SnV$_2$Nb (No. 40) was studied in r2SCAN meta-GGA, where its μ_Nb equals -0.19 μ_B.
Y2ZnGa2 (C2/m) was studied in r2SCAN meta-GGA, where its Y 4d partial density of states at the Fermi level per eV per Y atom equals 0.65, its Zn 3d partial density of states at the Fermi level per eV per Zn atom equals 0.013, its Ga 4s partial density of states at the Fermi level per eV per Ga atom equals 0.014 and its Ga 4p partial density of states at the Fermi level per eV per Ga atom equals 0.24.
MnMgK$_2$F$_6$ (No. 123) was studied in r2SCAN+U, where its V/N equals 13.7 Å^3/atom.
AlAu$_3$Y$_2$ (No. 69) was studied in r2SCAN meta-GGA, where its formation energy equals -0.85 eV atom⁻¹.
Al$_6$PtLa (No. 123) was studied in r2SCAN meta-GGA, where its wavelength of the dip in R(λ) equals 460 nm and its dip reflectance equals 55 %.
Within r2SCAN meta-GGA, Ga$_6$AgBa (No. 123) is found to have a first-neighbor distance r(Ga–Ga) of 2.58 Å, a minimum Ag–Ga interatomic distance of 2.67 Å and a minimum Ba–Ga interatomic distance of 3.49 Å.
Y$_2$SrSe$_3$ (No. 164) was studied in r2SCAN+rVV10, where its Sr 4d partial density of states at the Fermi level per eV per Sr atom equals 0.29, its Y 4d partial density of states at the Fermi level per eV per Y atom equals 0.76 and its Se 4p partial density of states at the Fermi level per eV per Se atom equals 0.045.
Within r2SCAN shifted to the HSE06 gap, CaSeO$_4$ (No. 181) is found to have a refractive index perpendicular to the c axis at 589 nm of 1.61 and a refractive index for 589 nm light polarised parallel to the c-axis of 1.68.
Within r2SCAN meta-GGA, NiSeS (No. 198) is found to have a pressure derivative of the band gap of -25.7 meV/GPa, a computed band gap volume deformation potential of 2.16 eV, a computed hydrostatic deformation potential of the lowest direct gap (dE/d ln V) of 1.69 eV, a d ln M/d ln V of 0.62 and a B of 84.2 GPa.
Within r2SCAN+rVV10, Tm$_2$BaSe$_4$ (No. 62) is found to have an electron band mass of 0.45 m₀.
AgYS$_2$ (No. 62) was studied in r2SCAN meta-GGA, where its distance to the convex hull equals 44 meV per atom, its cohesive energy of the solid equals 4.75 eV atom⁻¹ and its calculated density equals 5.25 g/cm3.
Within r2SCAN+rVV10, C$_{10}$H$_{24}$Br$_2$GeP$_2$ (No. 15) is found to have a Ge 4s orbital occupancy per atom of 1.8, a centroid of the occupied Ge 4s PDOS (E$_{VBM}$ = 0) of -5.77 eV, a Ge 4p orbital occupancy per atom of 2.2, a C 2p orbital occupancy per atom of 3.4, a P 3p orbital occupancy per atom of 2.8 and a H 1s orbital occupancy per atom of 0.7.
Within r2SCAN meta-GGA, Mn$_2$LaAsN$_2$ (No. 11) is found to have a calculated density of 6.23 g/cm3.
Within r2SCAN+U, Cr$_2$S$_3$O$_{12}$ (No. 14) is found to have a V/N of 11.8 Å^3/atom. When Cr2S3O12 (R-3) is measured, the volume is 12.30 Å³/atom (diffraction).
Within r2SCAN meta-GGA, GaNbRu$_2$ (No. 123) is found to have a Ru 4d orbital occupancy per atom of 7.3, an occupied Ru 4d band center relative to the Fermi level of -3.12 eV, a Nb 4d orbital occupancy per atom of 3.9, an occupied Nb 4d band center relative to the Fermi level of -3.72 eV, a Ga 4s orbital occupancy per atom of 1.0 and an occupied Ga 4s band center relative to the Fermi level of -7.96 eV.
ZnNa$_3$B$_5$O$_{10}$ (No. 14) was studied in r2SCAN meta-GGA, where its mean atoms-in-molecules (AIM) charge on Na equals 0.90 e, its mean atoms-in-molecules (AIM) charge on Zn equals 1.36 e, its mean atoms-in-molecules (AIM) charge on B equals 2.42 e and its mean atoms-in-molecules (AIM) charge on O equals -1.61 e.
TaMnCa$_2$O$_6$ (No. 2) was studied in r2SCAN+U, where its Mn spin moment magnitude (with SOC) equals 3.29 μ_B.
Mn$_3$ScC (No. 221) was studied in r2SCAN meta-GGA, where its highest spin moment in any atom-centred sphere equals 2.69 μ_B.
Ni$_2$Y$_7$Te$_2$ (No. 44) was studied in r2SCAN meta-GGA, where its minimum Y–Ni interatomic distance equals 2.80 Å and its minimum Y–Te interatomic distance equals 3.15 Å.
RhCa$_2$P (No. 160) was studied in r2SCAN+rVV10, where its reflectance at 450 nm equals 44 %, its reflectance at 550 nm equals 42 %, its reflectance at 633 nm equals 59 % and its reflectance at 650 nm equals 61 %.
Within r2SCAN meta-GGA, Zn$_5$Sc$_4$Y (No. 123) is found to have a magnetic moment of 0.00 μB per atom.
Within r2SCAN meta-GGA, Ta$_2$HfC$_2$ (No. 71) is found to have a 44 component of the elastic stiffness tensor in Voigt notation of 87.5 GPa, a 55 component of the elastic stiffness tensor in Voigt notation of 177 GPa and a 66 component of the elastic stiffness tensor in Voigt notation of 138 GPa.
Er3GaS6 (Cmc21) was studied in r2SCAN meta-GGA, where its energy separation ΔE to the next valence band equals 0.06 eV.
Mg$_3$As$_2$ (No. 167) was studied in r2SCAN meta-GGA, where its computed hydrostatic deformation potential of the lowest direct gap (dE/d ln V) equals 3.37 eV and its B equals 48.7 GPa.
Zn$_{15}$Cu$_4$Ni (No. 123) was studied in r2SCAN meta-GGA, where its reflectance at 450 nm equals 68 %, its reflectance at 550 nm equals 70 %, its reflectance at 633 nm equals 75 % and its reflectance at 650 nm equals 75 %.
Within r2SCAN+rVV10, kingite (Al$_3$(PO$_4$)$_2$F$_3$·7H$_2$O) is found to have a 45 component of the elastic stiffness tensor in Voigt notation of -4.6 GPa, a 46 component of the elastic stiffness tensor in Voigt notation of -2.6 GPa and a 56 component of the elastic stiffness tensor in Voigt notation of -5.5 GPa.
Within r2SCAN meta-GGA, IrAs$_3$O$_9$ (No. 2) is found to have an electron band mass of 0.69 m₀.
NpLi$_2$NaCl$_6$ (No. 146) was studied in r2SCAN meta-GGA, where its minimum Li–Cl interatomic distance equals 2.49 Å, its minimum Np–Cl interatomic distance equals 2.74 Å and its minimum Na–Cl interatomic distance equals 2.76 Å.
Within r2SCAN+rVV10 shifted to the HSE06 gap, K$_3$BrF$_2$ (No. 71) is found to have a refractive index in the long-wavelength limit of 1.50, an electronic dielectric constant of 2.25, a refractive index at a wavelength of 589 nm of 1.51, a zero-frequency electronic birefringence Δn(0) of 0.009, an optical birefringence at 589 nm of 0.010 and a constringence of 51.
PHF$_4$ (No. 14) was studied in r2SCAN+rVV10, where its electron DOS mass m$_{de}$ equals 5.9 m₀, its CB effective density of states at 300 K equals 3.6e+20 per cm³, its ΔE to next CB equals 0.04 eV, its hole effective mass m$_p$* equals 3.2 m₀, its hole DOS effective mass equals 5.7 m₀ and its hole effective density of states (Nv) at 300 K equals 3.4e+20 per cm³.
YW2Si2 (I4/mmm) was studied in r2SCAN meta-GGA, where its ε″ (interband, 3 eV) equals 19 and its ε″ (interband, 5 eV) equals 8.6.
Within r2SCAN meta-GGA, Sr3PtO6 (R-3) is found to have a 15 component of the elastic stiffness tensor in Voigt notation of 6.2 GPa.